First-principles data

Bi6MoO12 [R-3], S substituting for O (next to 2 Bi), 1 in 24; DD-r2SCANH (remark: doubtful: the cells may differ in a second way, such as a distortion that only some of them made, so their differences needn't come from the stated change); computed widest band gap in the vicinity of the Fermi level 3.361 eV; computed ε(lowest unoccupied) − ε(highest occupied) 3.361 eV
Mg₃Pb₅S₇Se [No. 8], Se_{Pb}⁰ defect (site 2 of 5), 48-atom cell; r2SCAN+SOC; computed widest band gap in the vicinity of the Fermi level 0.347 eV; computed ε(lowest unoccupied) − ε(highest occupied) 0.347 eV
FrRuF₆ (francium ruthenium fluoride) [No. 166], Cuᵢ⁰ defect, 24-atom cell; r2SCAN meta-GGA (remark: doubtful); computed widest band gap in the vicinity of the Fermi level 1.202 eV
RbHg₂InTe₄ (rubidium mercury indium telluride) [No. 23], Hg_{In}⁰ defect, 32-atom cell; HSE06 hybrid DFT; computed widest band gap in the vicinity of the Fermi level 1.438 eV; largest on-site spin moment 0.149 μB
TlInBr3 [R3]; DD-r2SCANH; computed widest band gap in the vicinity of the Fermi level 2.608 eV; computed ε(lowest unoccupied) − ε(highest occupied) 2.608 eV
γ-Li₃PS₄, Br_{S} defect (site 2 of 3), 1 in 16; revPBE0; computed widest band gap in the vicinity of the Fermi level 2.452 eV; computed ε(lowest unoccupied) − ε(highest occupied) 2.452 eV; total spin magnetic moment of the cell 1 μB; largest on-site spin moment 0.283 μB
BaCuSb (barium copper antimonide) [No. 194], Te_{Sb} defect, 1 in 8; HSE06 hybrid DFT; computed widest band gap in the vicinity of the Fermi level 0.304 eV; computed ε(lowest unoccupied) − ε(highest occupied) 0.000 eV
W₃MoS₇Te [No. 156], Bi_{Te} defect, 1 in 4; HSE06+D3(BJ); computed widest band gap in the vicinity of the Fermi level 0.256 eV; computed ε(lowest unoccupied) − ε(highest occupied) 0.000 eV
Cs₂Tl₃Br₅ (cesium thallium bromide) [No. 12], Se_{Br} defect (next to 2 Tl), 1 in 15; DD-r2SCANH (remark: doubtful); computed widest band gap in the vicinity of the Fermi level 2.538 eV
CdI₂ (cadmium iodide) [No. 164], In_{Cd} defect (site 3 of 3), 1 in 12; DD-RSH-CAM (remark: doubtful: the run may have ended in a false, metastable or unconverged electronic or spin state); computed widest band gap in the vicinity of the Fermi level 1.761 eV; computed ε(lowest unoccupied) − ε(highest occupied) 0.000 eV; total spin magnetic moment of the cell 0.500 μB; largest on-site spin moment 0.183 μB; vs experiment: CdI2 (4-layer polytype, P-3m1): band gap 3.1 eV (film, 150 nm, 295 K, optical absorption)
BaNiO₃ (barium nickel oxide) [No. 186], Cr_{Ni} defect, 1 in 6; GW (G₀W₀@r2SCAN) (remark: doubtful); computed widest band gap in the vicinity of the Fermi level 1.708 eV
Rb₂CaNiF₆ (rubidium calcium nickel fluoride) [No. 225], V_{F}⁰ defect, 30-atom cell; HSE06 hybrid DFT; computed widest band gap in the vicinity of the Fermi level 2.275 eV; computed ε(lowest unoccupied) − ε(highest occupied) 2.275 eV; total spin magnetic moment of the cell 5 μB; largest on-site spin moment 1.803 μB
WMoS₃Se [No. 164]; r2SCAN+rVV10; computed widest band gap in the vicinity of the Fermi level 0.685 eV; computed ε(lowest unoccupied) − ε(highest occupied) 0.685 eV
beta-TeO₃; B3PW91; computed widest band gap in the vicinity of the Fermi level 3.131 eV; computed ε(lowest unoccupied) − ε(highest occupied) 3.131 eV; vs experiment: optical gap 3.1 eV (at an unstated temperature, by diffuse reflectance)
Al₂O₃ (aluminum oxide) [No. 6], N_{O} defect (site 8 of 9), 1 in 18; HSE06 hybrid DFT (remark: doubtful); computed widest band gap in the vicinity of the Fermi level 3.255 eV; vs experiment: undoped Al2O3 (phase not stated): band gap 9.0 eV (bulk)
LiMnPO₄ [No. 63], Cu_{Mn} defect, 1 in 4; r2SCAN meta-GGA (remark: not the ground state; doubtful: the moment doesn't fit the electron count, so bands are partly filled on this k-mesh); computed widest band gap in the vicinity of the Fermi level 2.438 eV; computed ε(lowest unoccupied) − ε(highest occupied) 0.000 eV
Ba₄Bi₂S (barium bismuth sulfide) [No. 12]; HSE06 hybrid DFT; computed widest band gap in the vicinity of the Fermi level 0.843 eV; computed ε(lowest unoccupied) − ε(highest occupied) 0.843 eV
Ba₃Rh₂BiO₉ (barium rhodium bismuth oxide) [No. 164], Cᵢ⁰ defect, 30-atom cell; GGA-PBEsol; computed widest band gap in the vicinity of the Fermi level 0.251 eV; computed ε(lowest unoccupied) − ε(highest occupied) 0.000 eV
Ca2Bi2Se5 [P-3m1]; DD-RSH-CAM; computed widest band gap in the vicinity of the Fermi level 1.565 eV; computed ε(lowest unoccupied) − ε(highest occupied) 1.565 eV
In3GaP4 [P-4m2]; HSE06 hybrid DFT; computed widest band gap in the vicinity of the Fermi level 1.550 eV; computed ε(lowest unoccupied) − ε(highest occupied) 1.550 eV; vs experiment: In0.75Ga0.25P (P63mc): band gap 1.6 eV (nanostructure, 10 K, photoluminescence assigned to band-to-band emission)
two-layer pseudowollastonite (CaSiO₃) [No. 15], Sb_{Ca} defect (site 2 of 2), 1 in 6; N12; computed widest band gap in the vicinity of the Fermi level 2.615 eV; computed ε(lowest unoccupied) − ε(highest occupied) 0.292 eV
TiGeO4 [P2/c], Sb substituting for Ti, 1 in 4; HSE06 hybrid DFT; computed widest band gap in the vicinity of the Fermi level 3.911 eV; computed ε(lowest unoccupied) − ε(highest occupied) 0.000 eV
Ca₂LaTaN₄ (calcium lanthanum tantalum nitride) [No. 31], Si_{N} defect (site 3 of 3), 1 in 16; r2SCAN meta-GGA; computed widest band gap in the vicinity of the Fermi level 1.285 eV; computed ε(lowest unoccupied) − ε(highest occupied) 0.499 eV
K3CuC4N4 [R3c], Si substituting for C (2-fold site), 1 in 8; GGA-PBEsol; computed widest band gap in the vicinity of the Fermi level 3.390 eV; computed ε(lowest unoccupied) − ε(highest occupied) 3.390 eV